Calculations on rhombohedral Pd4Bi4Te3Se (R3) with r2SCAN yield an atomic volume of 24.8 A^3/atom.
With rigid-ion Morse (force field), we obtain for K2NiF4-type Ba2SnO4 an atomic volume of 16.4 A^3/atom. Experiment gives Ba2SnO4 (I4/mmm) a volume of 16.17 Å³/atom (diffraction).
With MS-PBEl, we obtain for cubic ordered Ta0.75Nb0.25B (Pm-3m) an atomic volume of 12.0 A^3/atom.
With SevenNet-l3i5 (machine-learned potential), we obtain for TaNbSn (I4mm) an atomic volume of 19.4 A^3/atom.